Calculated properties

Task: estimate the PBEsol result for SrAg<sub>2</sub>GeS<sub>4</sub> (I222) (remark: without LO-TO splitting).
Answer: top zone-centre optical mode 384 cm^-1

Task: estimate the HSE12 result for the (11-20) face of magnesium cadmium telluride MgCdTe<sub>2</sub> (R3m) (11.4 Å film).
Answer: E<sub>vac</sub> − E<sub>VBM</sub> 6.15 eV

Task: estimate the HSE06 result for a substitutional N impurity at the O site (5-fold site) in YbCrO<sub>3</sub> (ytterbium chromite) (Pnma) (1 in 24) (remark: doubtful; 4f levels left out).
Answer: theoretical maximum gap around the Fermi energy 1.875 eV

Task: estimate the LDA result for the (11-20) face of scandium indium selenide ScInSe<sub>2</sub> (R-3m) (3.9 Å film) (remark: doubtful: it includes the strain energy of another functional's geometry).
Answer: surface energy per unit area 0.55 J/m^2

Q: What does HSE06 give for Ca<sub>3</sub>Y<sub>3</sub>AsP<sub>2</sub>S<sub>3</sub> (Cm)?
A: The density ρ is 3.637 g cm⁻³, the average nearest-neighbor distance ⟨d<sub>NN</sub>⟩ is 2.822 Å, the lattice parameter along the a axis is 7.012 Å, the cell length b is 12.14 Å, the c-axis length is 7.046 Å and the angle between the a and c axes of the conventional cell is 109.4 degrees.

Q: What does r2SCAN+SOC give for a neutral B vacancy in Ru4Al3B2 (P4/mmm) (36-atom cell)?
A: The mean density of states in a window of roughly ±0.4 eV centred on E<sub>F</sub> is 0.384 states/eV per atom.

Task: estimate the PBEsol result for the strontium silicide Sr<sub>5</sub>Si<sub>4</sub> (C2/m) (remark: without LO-TO splitting).
Answer: top zone-centre optical mode 348 cm^-1

Q: What does LDA give for a sheet of Bi5SbS3Te6 (Cm) (1 layer)?
A: The electron effective mass m* is 0.12 m₀.

Q: What does r2SCAN give for a substitutional In impurity at the Ga site in intermetallic Zn<sub>2</sub>Ga (I4/mmm) (1 in 9)?
A: The lattice parameter along the a axis is 3.629 Å, the c-axis length is 7.429 Å, the mean distance between the dopant and its 10 nearest neighbours is 2.850 Å and the volume change per atom is 2.038 %.

Q: What does HSE06+D3(BJ) give for W<sub>2</sub>S<sub>3</sub>Se (P2/m)?
A: The theoretical E<sub>gap</sub> is 1.47 eV.

Q: What does r2SCAN give for a neutral Pd vacancy defect in intermetallic Y<sub>2</sub>PdGa (Fm-3m) (32-atom cell, from the pure elements)?
A: The ΔE<sub>f</sub> is 1.86 eV.

Task: estimate the r2SCAN+SOC result for a neutral Sn vacancy defect in scandium zirconium tin carbide ScZrSnC (P-3m1) (32-atom cell).
Answer: mean density of states in a window of roughly ±0.4 eV centred on E<sub>F</sub> 0.404 states/eV per atom

Q: What does PBEsol give for the (100) face of Ga<sub>2</sub>PAs (Pca2<sub>1</sub>) (10.2 Å film)?
A: The theoretical E<sub>gap</sub> is 0.76 eV.
As measured, bulk Ga2PAs (alloy, F-43m) has a band gap of 2.0 eV (300 K).

Q: What does LDA give for CsCl-type PdAl?
A: The mean density of states in a window of roughly ±0.4 eV centred on E<sub>F</sub> is 0.313 states/eV per atom.

Task: estimate the rSCAN result for a neutral Be vacancy defect (site 2 of 2) in hexagonal Laves phase Be<sub>2</sub>W (36-atom cell, W-rich) (remark: doubtful: it includes the strain energy of another functional's geometry).
Answer: ΔE<sub>f</sub> 2.47 eV

Q: What does r2SCAN give for Hf<sub>8</sub>Au<sub>2</sub>SiGeC<sub>4</sub> (Imm2)?
A: The mean density of states in a window of roughly ±0.4 eV centred on E<sub>F</sub> is 0.421 states/eV per atom and the energy of mixing ΔE<sub>mix</sub> (reference states: Hf<sub>4</sub>AuGeC<sub>2</sub> and Hf<sub>4</sub>AuSiC<sub>2</sub>, both in space group P-6m2) is 0.564 meV/atom.

Task: estimate the BEEF-vdW result for a substitutional Cr impurity at the Sn site in full-Heusler MnCo<sub>2</sub>Sn (1 in 8) (remark: doubtful: it includes the strain energy of another functional's geometry).
Answer: substitutional energy 0.83 eV

Task: estimate the r2SCAN result for a neutral vanadium vacancy defect (14-fold site) in intermetallic V<sub>4</sub>Cr (R-3m) (35-atom cell).
Answer: mean density of states in a window of roughly ±0.4 eV centred on E<sub>F</sub> 1.310 states/eV per atom

Task: estimate the mBEEF result for a substitutional Ti impurity at the Y site in intermetallic LaY<sub>2</sub>Ni<sub>4</sub>Zn<sub>2</sub> (C2/m) (1 in 8).
Answer: mean density of states in a window of roughly ±0.4 eV centred on E<sub>F</sub> 0.693 states/eV per atom

Q: What does r2SCAN give for a substitutional Cu impurity at the Mn site in intermetallic CrMnFeGa (F-43m) (1 in 8) (remark: doubtful: it includes the strain energy of another functional's geometry)?
A: The substitutional energy is 0.39 eV.

Task: estimate the evGW0@r2SCAN result for CaIrO3-type magnesium metagermanate.
Answer: theoretical maximum gap around the Fermi energy 5.588 eV and theoretical energy of the lowest unoccupied state relative to the highest occupied state 5.588 eV
When MgGeO3 (Pbca) is measured, the optical gap is 5.68 eV (polycrystal, 295 K, diffuse reflectance).

Task: estimate the r2SCAN result for a substitutional Cl impurity at the C site (site 2 of 3) in titanium carbide Ti<sub>8</sub>C<sub>5</sub> (R-3m) (20% Cl).
Answer: mean density of states in a window of roughly ±0.4 eV centred on E<sub>F</sub> 0.504 states/eV per atom

Q: What does MACE-MPA-0 (machine-learned potential) give for intermetallic V<sub>4</sub>CoRh<sub>5</sub>Pt<sub>2</sub> (C2/m)?
A: The ΔE<sub>f</sub> is -0.38 eV atom⁻¹.

Q: What does PBEsol give for a substitutional Zr impurity at the Nb site in A15 Nb<sub>3</sub>Au (1 in 24)?
A: The mean density of states in a window of roughly ±0.4 eV centred on E<sub>F</sub> is 1.140 states/eV per atom.